How well do first-principles methods describe HoCo2Si2 (I4/mmm)?

Lattice constant c
- measured: 9.688 Å (polycrystal, neutron powder diffraction)
- calculated, GGA-PBEsol: 9.647 Å

Lattice constant a
- measured: 3.887 Å (polycrystal, neutron powder diffraction)
- calculated, GGA-PBEsol: 3.828 Å